BiHgNSi [#156] was studied in r2SCAN+rVV10, where its density of states within about 0.2 eV of the Fermi level equals 0.138 states/eV per atom. HfMoSi4Zr2 [#6] was studied in DFT (PBEsol), where its density of states within about 0.2 eV of the Fermi level equals 0.552 states/eV per atom. Within DFT (LDA), MoReS3Se [#156] is found to have a density of states within about 0.2 eV of the Fermi level of 0.407 states/eV per atom. Within DFT (PBE), Si4TiV [#38] (on the lattice of TiNbSi4) is found to have a density of states within about 0.2 eV of the Fermi level of 0.581 states/eV per atom. Within DFT (LDA), Co [#225] is found to have a density of states within about 0.2 eV of the Fermi level of 1.176 states/eV per atom, a mean Fermi velocity of 3.655 10⁵ m/s, a spin polarisation near the Fermi level of -69.68 % and a largest spin moment on one atom of 1.611 μB. Experimentally, Co (cubic close-packed (fcc), nanocrystalline, Fm-3m) has an ordered moment of 1.8 μB (film, 21.6 nm, for Co, 300 K, SQUID magnetometry). AuAgGa2 [Fm-3m] (at 3 GPa) was studied in r2SCAN+D3(BJ), where its density of states within about 0.2 eV of the Fermi level equals 0.352 states/eV per atom and its mean Fermi velocity equals 11.96 10⁵ m/s. Within DFT (PBE), Na2OTe [#187] (at 5 GPa) is found to have a density of states within about 0.2 eV of the Fermi level of 0.255 states/eV per atom. Within LDA (VWN), CoTa2 [#140] is found to have a density of states within about 0.2 eV of the Fermi level of 0.827 states/eV per atom. Within MS2, C2N3Ti5 [#166] (-2% biaxial strain in the (0001) plane) is found to have a density of states within about 0.2 eV of the Fermi level of 0.304 states/eV per atom, an energy relative to the unstrained cell of 16.17 meV/atom and a mean in-plane stress, positive in tension of -13.03 GPa. Within DFT (PBEsol), Ba2O6TaTi [#123] (+1.6% uniaxial strain along [001]) is found to have a density of states within about 0.2 eV of the Fermi level of 0.222 states/eV per atom, an energy relative to the unstrained cell of 2.556 meV/atom and a uniaxial stress, positive in tension of 4.055 GPa. rock-salt CdTe [#225] (-3% biaxial strain in the (001) plane) was studied in revPBE, where its density of states within about 0.2 eV of the Fermi level equals 0.382 states/eV per atom and its mean Fermi velocity equals 5.759 10⁵ m/s. Within DFT (LDA), ReMoO6 [P4/mmm] (+2% biaxial strain in the (001) plane) is found to have a density of states within about 0.2 eV of the Fermi level of 0.159 states/eV per atom, an energy relative to the unstrained cell of 20.77 meV/atom and a mean in-plane stress, positive in tension of 12.23 GPa. Fe4Co3Ni [I4/mmm] (-2.4% biaxial strain in the (100) plane) was studied in rVV10, where its density of states within about 0.2 eV of the Fermi level equals 1.047 states/eV per atom, its spin polarisation near the Fermi level equals -73.96 % and its largest spin moment on one atom equals 2.674 μB. Rb2Ba3Sr3 [R3m] was studied in AM05, where its density of states within about 0.2 eV of the Fermi level equals 1.130 states/eV per atom. Within DFT (LDA), CuIn3Ni [#156] (-1.5% uniaxial strain along [1-100]) is found to have a density of states within about 0.2 eV of the Fermi level of 0.238 states/eV per atom. Within DFT (PBEsol), hexagonal Ag2O [#164] (+4.5% biaxial strain in the (0001) plane) is found to have a density of states within about 0.2 eV of the Fermi level of 0.567 states/eV per atom, a mean Fermi velocity of 4.127 10⁵ m/s, an energy relative to the unstrained cell of 11.46 meV/atom and a mean in-plane stress, positive in tension of 2.834 GPa. Within DFT (PBE), NiSi4V3 [#146] is found to have a density of states within about 0.2 eV of the Fermi level of 0.713 states/eV per atom. Cl6KLiMo [#216] was studied in DFT (PBEsol), where its density of states within about 0.2 eV of the Fermi level equals 0.495 states/eV per atom and its spin polarisation near the Fermi level equals 100 %. NSiTa2 [#123] was studied in TPSS, where its density of states within about 0.2 eV of the Fermi level equals 0.522 states/eV per atom and its mean Fermi velocity equals 6.362 10⁵ m/s. Ge2TiV [#65] (on the lattice of HfTiGe2) was studied in vdW-DF-C09, where its density of states within about 0.2 eV of the Fermi level equals 0.869 states/eV per atom and its mean Fermi velocity equals 2.642 10⁵ m/s. AgZn [P4/mmm] (started as Cmmm) was studied in revPBE+D3(BJ), where its density of states within about 0.2 eV of the Fermi level equals 0.235 states/eV per atom and its energy relative to the P4/mmm structure equals -6.57 meV/atom. Within DFT (PBE), ordered Hf0.5Zr0.5N [#123] (on the lattice of HfZrC2) is found to have a density of states within about 0.2 eV of the Fermi level of 0.348 states/eV per atom, a mean Fermi velocity of 9.097 10⁵ m/s, a Drude plasma energy (mean over directions) of 8.396 eV, a Drude plasma energy (in the basal plane) of 8.399 eV, a Drude plasma energy (along c) of 8.391 eV and a resistivity times mean free path, ρλ (mean over directions) of 6.969 10⁻¹⁶ Ω m². rock-salt CNb [#225] was studied in RPBE, where its density of states within about 0.2 eV of the Fermi level equals 0.376 states/eV per atom and its mean Fermi velocity equals 7.951 10⁵ m/s. GeMg2S4Zn [#99] was studied in DFT (PBEsol), where its density of states within about 0.2 eV of the Fermi level equals 0.050 states/eV per atom.